tetragonal SrAg2Zn4 (#139) / DFT-r2SCAN / volume: 18 A^3/atom
Yb2FeS4 (Fd-3m) / DFT-r2SCAN / volume: 23 A^3/atom; vs measured: volume = 22.73 Å³/atom (diffraction)
tetragonal ordered ScMg0.5Zn0.5 (#123) / DFT-r2SCAN / volume: 21 A^3/atom
monoclinic CoInTiSe3 (#11) / DFT-r2SCAN / volume: 23 A^3/atom
triclinic copper sulfate (#2) / DFT-r2SCAN / volume: 12 A^3/atom; vs measured: CuSO4 (Pnma): volume = 11.36 Å³/atom (diffraction)
RbTiI3 (C2/m) / r2SCAN+U+rVV10 / volume: 39 A^3/atom; vs measured: RbTiI3 (P63cm): volume = 38.58 Å³/atom (diffraction)
monoclinic Rb5OBr (#15) / r2SCAN+rVV10 / volume: 51 A^3/atom
tetragonal Sc2NiRh (#123) / DFT-r2SCAN / volume: 16 A^3/atom
TiTaP2 (P-3m1) / DFT-r2SCAN / volume: 16 A^3/atom
Li3Pu2TiS6 (C2/m) / DFT-r2SCAN / volume: 20 A^3/atom
cubic MgRhPdGe (#216) / DFT-r2SCAN / volume: 14 A^3/atom
RbEuF3 (R-3c) / DFT-r2SCAN / volume: 20 A^3/atom
Ba2Cu2IrO6 (R-3m) / DFT-r2SCAN / volume: 14 A^3/atom
PbDyAgCl6 (P-31c) / r2SCAN+rVV10 / volume: 28 A^3/atom
cubic Gd6Zn23 (#225) / DFT-r2SCAN / volume: 17 A^3/atom
orthorhombic Sr2AlSn2 (#72) / DFT-r2SCAN / volume: 33 A^3/atom